First-principles data

Task: estimate the HSE06+D3(BJ) result for As2S2Se (R3m).
Answer: theoretical direct band gap 1.011 eV and orientationally averaged effective hole mass (harmonic average) 0.439 m_e

Q: What does HSE06 give for Cu2SiS3 (Cmc21) (-1% [100] uniaxial strain)?
A: The theoretical direct band gap is 2.702 eV, the strain-induced change in total energy is 0.539 meV per atom and the applied uniaxial stress (σ > 0 for tension) is -0.986 GPa.
Experiment gives unstrained Cu2SiS3 (Cc) a band gap of 2.56 eV (powder).

Q: What does PBEsol+D3(BJ) give for ordered CsK0.5Rb0.5S (P-4m2)?
A: The theoretical direct band gap is 2.107 eV.

Q: What does GW (G0W0@r2SCAN) give for PdSe2Br6 (P-1)?
A: The theoretical direct band gap is 2.511 eV.

Task: estimate the HSE12 result for In2AlAs3 (C2221) (on the lattice of In2AlP3).
Answer: theoretical direct band gap 2.111 eV

Q: What does optB88-vdW give for wurtzite GaP (P63mc) (-0.75% biaxial strain in the (10-10) plane)?
A: The theoretical direct band gap is 1.222 eV.
Measurements on GaP (P63mc) find a band gap of 2.19 eV (nanostructure, film, 10 K, photoluminescence excitation).

Task: estimate the HSE06 result for ordered CuIn0.5Al0.5O2 (C2/m).
Answer: theoretical direct band gap 2.665 eV

Q: What does LDA+SOC give for BeCdSeTe (Pmm2) (+1.5% uniaxial strain along [001], other dimensions held)?
A: The theoretical direct band gap is 0.620 eV.

Task: estimate the HSE06 result for Zn4HgS5 (R3m).
Answer: theoretical direct band gap 1.953 eV

Q: What does DSH give for Rb2CaCd2O4 (C2/m)?
A: The theoretical direct band gap is 3.974 eV.

Task: estimate the DD-PBE0 result for NaSrSb (F-43m).
Answer: theoretical direct band gap 2.325 eV

Q: What does DD-r2SCANH give for Zn2Ga2O5 (R3m)?
A: The theoretical direct band gap is 4.030 eV.

Q: What does r2SCAN+rVV10 give for Pb4CdSTe4 (R-3m)?
A: The theoretical direct band gap is 0.935 eV.

Task: estimate the r2SCAN+D3(BJ)-ATM result for K2YO6Br (Fm-3m).
Answer: theoretical direct band gap 1.371 eV

Task: estimate the DD-RSH-CAM result for BeZnS2 (R3m) (-0.8% biaxial strain in the (0001) plane).
Answer: theoretical direct band gap 5.066 eV

Q: What does LDA give for t-Se (remark: doubtful: it relaxed to a cell whose proportions differ from the given one's by over 8%)?
A: The theoretical direct band gap is 0.224 eV.
Experimentally, Se (P3121) has a smallest direct gap of 1.95 eV (at an unstated temperature).

Q: What does HSE12s give for BaMgB2O5 (C2) (-0.5% biaxial strain parallel to (100))?
A: The theoretical direct band gap is 6.808 eV, the strain-induced change in total energy is 0.241 meV per atom and the mean in-plane normal stress in the tension-positive convention is -0.583 GPa.

Task: estimate the PBEsol result for wurtzite BeO (+2% [11-20] uniaxial strain).
Answer: theoretical direct band gap 7.365 eV
Experimentally, unstrained BeO (wurtzite, P63mc) has a band gap of 10.6 eV.

Task: estimate the DSH result for Sc2InYN4 (P2/m).
Answer: theoretical direct band gap 1.983 eV

Q: What does HSE06 give for ZnAl2Te4 (Fd-3m)?
A: The theoretical direct band gap is 1.396 eV.

Q: What does HSE06 give for MnHfO3 (R-3)?
A: The theoretical direct band gap is 5.010 eV and the largest atomic spin magnetic moment is 4.421 Bohr magnetons.

Q: What does HSE06 give for BaCaBeSb2 (Cmc21) (+1.6% biaxial strain in the (100) plane)?
A: The theoretical direct band gap is 1.005 eV.

Task: estimate the HSE06 result for GaPOS3 (P1) (+2.4% uniaxial strain along [001]).
Answer: theoretical direct band gap 4.255 eV

Q: What does HSEsol give for ordered Ga0.2Al0.8As (I-4m2)?
A: The theoretical direct band gap is 2.066 eV.

Task: estimate the HSE06+D3(BJ) result for At2I (C2).
Answer: theoretical direct band gap 1.525 eV

Q: What does r2SCAN+D3(BJ)-ATM give for HfZr2SiO8 (I-42m)?
A: The theoretical direct band gap is 5.004 eV.

Task: estimate the HSE06 result for FrLuSe2 (R-3m).
Answer: theoretical direct band gap 2.766 eV

Task: estimate the HSE06 result for ordered Ga0.5Al0.5Sb (R3m) (+2.4% biaxial strain parallel to (0001)).
Answer: theoretical direct band gap 0.453 eV

Q: What does PBEsol+SOC give for ordered Ga0.8Al0.2P0.8As0.2 (Imm2)?
A: The theoretical direct band gap is 1.290 eV.

Task: estimate the SG4 result for In5GaP4Sb2 (C222) (remark: doubtful: the gap is so narrow that the bands may be crossed or inverted).
Answer: theoretical direct band gap 0.036 eV

Task: estimate the r2SCAN result for Rb2Pt3Se4 (Fmmm).
Answer: theoretical direct band gap 1.428 eV

Q: What does B1WC give for ordered InAs0.75P0.25 (Cm)?
A: The theoretical direct band gap is 0.593 eV.